DFT results

Compound & Space group & Method & Mean atomic volume [Å^3/atom] & experiment \\
\hline
monoclinic BaLuPd2P2 & #12 & HSE06 & 21.0 & - \\
K2PtCl6-type Rb2TiCl6 & - & PBEsol+SOC & 27.0 & volume 27.13 Å³/atom (diffraction) \\
rhombohedral YSc2InN4 & #160 & PBEsol & 12.3 & - \\
Co3NiSi2 & P-4m2 & vdW-DF3-opt1 & 11.9 & - \\